tetragonal YSbO4 (space group I4_1/amd) was studied in PBEsol, where its ΔHf equals -2.32 eV per atom.
Within WC, trigonal Hg6S2Se3Te (space group P3m1) (remark: doubtful: it includes the strain energy of another functional's geometry) is found to have a ΔHf of -0.18 eV per atom.
TiMoN2 (space group P-3m1) was studied in r2SCAN, where its ΔHf equals -1.15 eV per atom.
tetragonal ordered GeS0.5Se0.5 (space group P4/mmm) was studied in PET-OMat-S (machine-learned potential), where its ΔHf equals -0.19 eV per atom.
2H epsilon-gallium monoselenide was studied in PBE+D3(BJ), where its ΔHf equals -0.56 eV per atom. Experimentally, GaSe (P-6m2) has a formation enthalpy of -159 kJ/mol, or -0.824 eV/atom (298 K).
AuAg4 (space group Ccce) was studied in PBEsol, where its ΔHf equals 0.21 eV per atom.
Within r2SCAN, trigonal SrAlGeH (space group P3m1) (remark: doubtful: it includes the strain energy of another functional's geometry) is found to have a ΔHf of -0.60 eV per atom.
C54 RuAl2 was studied in PBEsol (remark: doubtful: it includes the strain energy of another functional's geometry), where its ΔHf equals -0.68 eV per atom.
Within MS2, HfTa2NbC4 (space group Pmm2) (remark: doubtful: it includes the strain energy of another functional's geometry) is found to have a ΔHf of -0.68 eV per atom.
Within PBE+D3(BJ), ZnCu3O4 (space group I4mm) is found to have a ΔHf of -0.51 eV per atom.
rhombohedral ordered K0.5Li0.5Ta0.5Nb0.5O3 (space group R3) was studied in vdW-DF-cx (remark: doubtful: it includes the strain energy of another functional's geometry), where its ΔHf equals -2.78 eV per atom.
ceria (ceric oxide) was studied in r2SCAN, where its ΔHf equals -3.72 eV per atom. Experimentally, it has a formation enthalpy of -1089 kJ/mol (fluorite, 298 K).